First-principles data

triclinic AsPS₄ [P1̄]
functional: HSE06
computed least direct gap: 3.11 eV
computed band gap with spin-orbit coupling: 3.10 eV

monoclinic C₁₁H₉N₃O₂ [P2₁]
functional: HSE06
computed least direct gap: 2.47 eV
computed band gap with spin-orbit coupling: 2.32 eV

monoclinic Li₁₁TiP₅ [Cm]
functional: r2SCAN
computed least direct gap: 1.12 eV

tetragonal SrCaSb [I4/mmm]
functional: HSE06
computed least direct gap: 0.73 eV
computed band gap with spin-orbit coupling: 0.59 eV
computed least direct gap with spin-orbit coupling: 0.74 eV

LaZnInTe3 [P21/m]
functional: r2SCAN+rVV10
computed least direct gap: 0.97 eV
computed band gap with spin-orbit coupling: 0.69 eV

monoclinic Cs₂TlVI₆ [C2/m]
functional: HSE06
computed least direct gap: 1.86 eV
computed band gap with spin-orbit coupling: 1.73 eV

cubic FrPaO₃ [Pm3̄m]
functional: HSE06
computed least direct gap: 4.65 eV
computed band gap with spin-orbit coupling: 3.69 eV
computed least direct gap with spin-orbit coupling: 4.10 eV

rhombohedral Pb₃Bi₂Se₂S₄ [R3̄m]
functional: HSE06
computed least direct gap: 0.87 eV
computed band gap with spin-orbit coupling: 0.29 eV
computed least direct gap with spin-orbit coupling: 0.29 eV

monoclinic KAgZrSe₃ [P2₁/m]
functional: HSE06
computed least direct gap: 1.25 eV
computed band gap with spin-orbit coupling: 1.12 eV

orthorhombic Nd₂NCl₃ [Pbcn]
functional: HSE06
remark: 4f levels left out
computed least direct gap: 4.52 eV

triclinic C₁₈H₂₀ [P1̄]
functional: r2SCAN+rVV10
computed least direct gap: 4.37 eV

VSbO4 [I41md]
functional: GW (G₀W₀@HSE06)
computed least direct gap: 2.75 eV
computed band gap with spin-orbit coupling: 2.14 eV
distance between the two spins' valence tops: 2.11 eV
distance between the two spins' conduction bottoms: 0.27 eV
quasiparticle weight at valence top: 0.75
quasiparticle weight at conduction bottom: 0.82

rhombohedral TlPbTeI [R3m]
functional: HSE06
computed least direct gap: 1.50 eV
computed band gap with spin-orbit coupling: 0.83 eV
computed least direct gap with spin-orbit coupling: 0.84 eV

trigonal Rb₂CoAgH₆ [P3̄m1]
functional: HSE06
computed least direct gap: 3.56 eV
computed band gap with spin-orbit coupling: 3.55 eV

orthorhombic barium nickel tetrafluoride [Cmc2₁]
functional: GW (G₀W₀@r2SCAN)
computed least direct gap: 7.16 eV
computed band gap with spin-orbit coupling: 7.11 eV
quasiparticle weight at valence top: 0.73
quasiparticle weight at conduction bottom: 0.71

monoclinic NiFeSe₄ [P2₁/c]
functional: HSE06
computed least direct gap: 1.78 eV

tetragonal RbAu₄TlP₂ [I4̄]
functional: HSE06
computed least direct gap: 1.61 eV
computed band gap with spin-orbit coupling: 1.07 eV
computed least direct gap with spin-orbit coupling: 1.41 eV

trigonal NiTc₂O₈ [P3̄m1]
functional: HSE06
computed least direct gap: 4.21 eV

KAl3Ge2O9 [P63/mmc]
functional: HSE06
computed least direct gap: 6.08 eV
computed band gap with spin-orbit coupling: 5.79 eV

LiLaNiSn [F-43m]
functional: HSE06
computed least direct gap: 0.98 eV
computed band gap with spin-orbit coupling: 0.55 eV
computed least direct gap with spin-orbit coupling: 0.95 eV

tetragonal silver gallium ditelluride [P4̄m2]
functional: HSE06
computed least direct gap: 0.55 eV
computed band gap with spin-orbit coupling: 0.31 eV
computed least direct gap with spin-orbit coupling: 0.31 eV
expt.: AgGaTe2 (I-42d): band gap 1.32 eV; AgGaTe2 (chalcopyrite, I-42d): band gap 1.35 eV

RbTaMoO6 [Imma]
functional: HSE06
computed least direct gap: 3.53 eV
computed band gap with spin-orbit coupling: 3.45 eV
computed least direct gap with spin-orbit coupling: 3.52 eV

RbMgNpTe3 [Cmcm]
functional: HSE06
computed least direct gap: 1.86 eV

KLiZrS3 [P21/m]
functional: HSE06
computed least direct gap: 2.43 eV
computed band gap with spin-orbit coupling: 2.40 eV